Calculated properties

Crystal  Space group  System  Theory  Remark  Result  lab value
MgCd2ZnS4  R3m  -  DD-RSH-CAM  -  calculated largest gap near EF 3.202 eV; calculated HOMO-LUMO gap 3.202 eV  -
magnesium telluride  Imm2  ε_biaxial = +0.5%, strain plane (110)  PBEsol+D3(BJ)  -  calculated largest gap near EF 2.298 eV; calculated HOMO-LUMO gap 2.298 eV  unstrained MgTe (phase not stated): band gap 3.5 eV (approximate value)
CsTlBr2  R-3m  Te substituting for Br, 1 in 14  PBEsol  -  calculated largest gap near EF 2.283 eV; calculated HOMO-LUMO gap 0.000 eV  -
Ba2BiTaO6  C2/m  -  vdW-DF-C09  -  calculated largest gap near EF 2.485 eV; calculated HOMO-LUMO gap 2.485 eV  Ba2BiTaO6 (R-3): band gap 3.2 eV (film, 40 nm, optical absorption)
Ba2OTe  P4/nmm  substitutional S impurity at the O site, 1 of 8 replaced  r²SCAN  -  calculated largest gap near EF 2.092 eV; calculated HOMO-LUMO gap 2.092 eV  Ba2OTe (P4/nmm): optical gap 2.93 eV (for light polarised perpendicular to c, at an unstated temperature, by optical absorption, on a thin flake of a single crystal)
tungsten trioxide  P63/mcm  -  PBE0  -  calculated largest gap near EF 3.216 eV; calculated HOMO-LUMO gap 3.216 eV  WO3 (P21/c): band gap 2.7 eV (n-type)
Y2Sc2In3N7  R3m  neutral In vacancy (site 1 of 3), 42-atom supercell  HSE06  doubtful: the moment doesn't fit the electron count, so bands are partly filled on this k-mesh  calculated largest gap near EF 1.844 eV; calculated HOMO-LUMO gap 0.000 eV; total magnetization of the cell 2.5 Bohr magnetons; maximum local spin moment 0.489 Bohr magnetons  -
Al2SnTe  I-42d  Sb substituting for Sn, 1 in 8  HSE06  -  calculated largest gap near EF 1.494 eV; calculated HOMO-LUMO gap 0.000 eV  -
lithium niobate-type zinc metagermanate  -  substitutional Bi impurity at the Zn site, 1 of 8 replaced  HSE06  -  calculated largest gap near EF 2.326 eV; calculated HOMO-LUMO gap 0.000 eV  -
MgCd3SeTe3  R3m  neutral Cd interstitial, 32-atom supercell  r²SCAN  -  calculated largest gap near EF 0.433 eV; calculated HOMO-LUMO gap 0.125 eV  -
Li2SrSe2  P-3m1  neutral Sr interstitial, 30-atom supercell  PBEsol0  -  calculated largest gap near EF 3.574 eV; calculated HOMO-LUMO gap 0.000 eV  -
Ag2RuBr6  -  neutral Ag vacancy in a sheet, 36-atom supercell  HSE12s  doubtful  calculated largest gap near EF 0.498 eV  -
Ta3NbO10  P1  neutral Ta vacancy (site 1 of 3), 28-atom cell  HSE06  -  calculated largest gap near EF 3.539 eV; calculated HOMO-LUMO gap 3.539 eV; total magnetization of the cell 1 Bohr magnetons; maximum local spin moment 0.441 Bohr magnetons  -
In3NP2  I-4m2  -  HISS  -  calculated largest gap near EF 0.754 eV; calculated HOMO-LUMO gap 0.754 eV  -
SrN6  Fddd  neutral O interstitial, 56-atom cell  rVV10  -  calculated largest gap near EF 2.344 eV; calculated HOMO-LUMO gap 2.344 eV  -
Zr3GeO8  I-42m  Na substituting for Zr (8-fold site), 1 in 6  HSE06  -  calculated largest gap near EF 3.623 eV; calculated HOMO-LUMO gap 0.081 eV; total magnetization of the cell 3 Bohr magnetons; maximum local spin moment 0.626 Bohr magnetons  -
tetragonal scheelite bismuth vanadate  I41/a  substitutional Cr impurity at the vanadium site, 1 of 4 replaced  r2SCAN0  doubtful: the cells may differ in a second way, such as a distortion that only some of them made, so their differences needn't come from the stated change  calculated largest gap near EF 3.305 eV; calculated HOMO-LUMO gap 3.305 eV  -
KZnSb  P-6m2  neutral K vacancy, 24-atom supercell  HSE06  -  calculated largest gap near EF 1.252 eV; calculated HOMO-LUMO gap 0.000 eV  -
Ba3FeO4  R-3c  substitutional Al impurity at the Fe site, 1 of 4 replaced  r2SCAN+rVV10  doubtful: the moment doesn't fit the electron count, so bands are partly filled on this k-mesh  calculated largest gap near EF 1.761 eV; calculated HOMO-LUMO gap 0.000 eV  -
Tl2BiAsTe4  P2/m  neutral Tl vacancy (site 1 of 2), 32-atom supercell  HSE06  -  calculated largest gap near EF 0.635 eV; calculated HOMO-LUMO gap 0.000 eV  -
MgPb2S2Se  P3m1  Sb substituting for Se, 1 in 4  r2SCAN+rVV10  -  calculated largest gap near EF 0.577 eV; calculated HOMO-LUMO gap 0.000 eV  -
CsRb4I5  Immm  substitutional Br impurity at the I site (site 1 of 3), 1 of 15 replaced  HSE06  -  calculated largest gap near EF 4.786 eV; calculated HOMO-LUMO gap 4.786 eV  -
W4STe7  P3m1  neutral Te vacancy (site 7 of 7), 36-atom supercell  HSEsol  -  calculated largest gap near EF 0.216 eV; calculated HOMO-LUMO gap 0.216 eV  -
Li2AgMnCl6  P1  neutral Ag-on-Li antisite (site 2 of 2), 30-atom cell  HSE12  -  calculated largest gap near EF 2.432 eV; calculated HOMO-LUMO gap 1.030 eV; total magnetization of the cell 12 Bohr magnetons; maximum local spin moment 3.994 Bohr magnetons  -
BeHg3Zn2Te6  Cm  neutral Zn vacancy (site 1 of 2), 36-atom supercell  r2SCAN+D3(BJ)  -  calculated largest gap near EF 0.755 eV; calculated HOMO-LUMO gap 0.000 eV  -
CrAuF6  R-3  neutral Cr vacancy, 32-atom supercell  HSE06  -  calculated largest gap near EF 1.225 eV; calculated HOMO-LUMO gap 0.346 eV; total magnetization of the cell 4 Bohr magnetons; maximum local spin moment 1.800 Bohr magnetons  -
Ba2HoTaO6  I4/m  -  DD-RSH-CAM  doubtful  calculated largest gap near EF 6.106 eV  -
Sc3In2GaN6  Pm  -  HSE06  -  calculated largest gap near EF 2.001 eV; calculated HOMO-LUMO gap 2.001 eV  -
NaSr4B3N6  Im-3m  neutral Sr interstitial, 28-atom supercell  HSE06  -  calculated largest gap near EF 1.688 eV; calculated HOMO-LUMO gap 1.005 eV  -
FeSi2  Cmce  -  HSE06  -  calculated largest gap near EF 1.614 eV; calculated HOMO-LUMO gap 1.614 eV  band gap 0.85 eV (β, direct)
BeCu2GeTe4  I-4  neutral Ge interstitial, 40-atom supercell  HSE06  doubtful  calculated largest gap near EF 0.629 eV  -
Al3BP3As  Pmm2  substitutional Sb impurity at the As site, 1 of 4 replaced  HSE06  -  calculated largest gap near EF 1.120 eV; calculated HOMO-LUMO gap 1.120 eV  -